First-principles data

## Ga4PN2Sb (I-4, No. 82)
HSE06 results
calculated VBM–CBM gap: 1.1 eV

## ordered Nb3Te0.5S0.5 (Pm-3, No. 200), SL with (m, n) = (1, 1)
PBEsol results
enthalpy of formation: -0.2 eV atom⁻¹

## Nb2SiC (P63/mmc, No. 194)
PBEsol results
enthalpy of formation: -0.7 eV atom⁻¹

## Nb2SeS (Pmm2), 3 + 3 superlattice
r2SCAN results
enthalpy of formation: -0.9 eV atom⁻¹

## RuNiSrGe2 (I-4m2, No. 119)
r2SCAN results
a-axis length: 4.081 angstrom
c lattice constant: 11.17 angstrom
mass density: 7.013 g/cm³
average nearest-neighbour interatomic distance: 2.574 angstrom
mean interatomic distance between germanium and its 4 nearest neighbouring atoms: 2.401 angstrom

## ordered Hf0.5Zr0.5N (P63/mmc, No. 194)
vdW-DF results
remark: doubtful: it includes the strain energy of another functional's geometry
enthalpy of formation: -2.0 eV atom⁻¹

## GaAlCu2S4 (P2221, No. 17), SL with (m, n) = (2, 2)
BEEF-vdW results
median optical excitation energy: 5.484 eV

## ZrCeS4 (P4/mmm, No. 123), SL with (m, n) = (1, 1)
HSE06 results
onset of the high-absorption region (α ≥ 10/μm): 2.116 eV
power reflection coefficient at 589 nm: 40.24 %
n(589 nm): 4.425
optical constant k at λ = 589 nm: 0.431
n(193 nm): 1.906
optical constant k at λ = 193 nm: 1.823

## CdTi2 (I4/mmm, No. 139)
PET-OMAD-S (machine-learned potential) results
cell volume per atom: 18 Å³/atom
measured: volume = 18.36 Å³/atom (diffraction)

## Po2Bi2S, 2D sheet, bilayer, parallel stacking, Po over S
PET-MAD-S 1.6+D3(BJ) (machine-learned potential) results
interlayer binding energy E_b of the two sheets: 0.352 J m⁻²

## BaHOCl (P63mc)
HSE06 results
directionally averaged hole effective mass (harmonic mean): 3.339 mₑ

## Al2Ga2N2PAs (Cm), 2 + 2 superlattice
MS1 results
power reflection coefficient at 589 nm: 23.60 %
n(589 nm): 2.865
optical constant k at λ = 589 nm: 0.247
n(193 nm): 2.383
optical constant k at λ = 193 nm: 2.329

## ZnBaO2 (R-3m, No. 166)
HSE06 results
median optical excitation energy: 9.185 eV

## GaAlCo4Fe2 (P4/nmm, No. 129), SL with (m, n) = (2, 2)
r2SCAN results
mass density: 8.125 g/cm³
average nearest-neighbour interatomic distance: 2.450 angstrom
a-axis length: 4.002 angstrom
c lattice constant: 11.33 angstrom
mean interatomic distance between gallium and its 8 nearest neighbouring atoms: 2.454 angstrom
mean interatomic distance between aluminum and its 8 nearest neighbouring atoms: 2.449 angstrom

## Sr2Rh (Fm-3m)
HSE06 results
calculated VBM–CBM gap: 0.0 eV

## ZrCeSr2N4 (P2/c, No. 13), SL with (m, n) = (2, 2)
r2SCAN results
calculated VBM–CBM gap: 1.1 eV

## ordered NbMo2.5W2.5 (P2/m, No. 10), SL with (m, n) = (1, 1)
PET-OMat-S (machine-learned potential) results
Hill shear modulus: 112.9 GPa
modulus of elasticity (Hill average): 295.3 GPa
VRH Poisson's ratio: 0.308
longitudinal wave velocity of the polycrystalline aggregate: 5.501 km s⁻¹
transverse acoustic velocity v_T in polycrystalline form: 2.898 km s⁻¹
Θ_D (elastic): 380.4 K

## PbW3 (Pm-3n, No. 223)
SCAN results
enthalpy of formation: 0.9 eV atom⁻¹

## Ta2NbMo3 (R-3m)
HSE06 results
calculated VBM–CBM gap: 0.0 eV

## Au2MnRhS4 (P2), 1 + 1 superlattice
HISS results
remark: doubtful: the cell isn't fully relaxed
cell volume per atom: 18 Å³/atom

## ordered Sr0.5Ca0.5O (R-3m, No. 166), SL with (m, n) = (1, 1)
MACE-MPA-0+D3(BJ) (machine-learned potential) results
cell volume per atom: 15 Å³/atom

## ordered Si0.5Ge0.5O2 (I-4, No. 82), SL with (m, n) = (3, 3)
r2SCANh results
calculated VBM–CBM gap: 6.0 eV

## Hg3S2Se (Cc, No. 9)
LDA results
remark: doubtful: it includes the strain energy of another functional's geometry
enthalpy of formation: -0.3 eV atom⁻¹

## TaHfTe2Se2 (Cm, No. 8)
r2SCAN+rVV10 results
cell volume per atom: 26 Å³/atom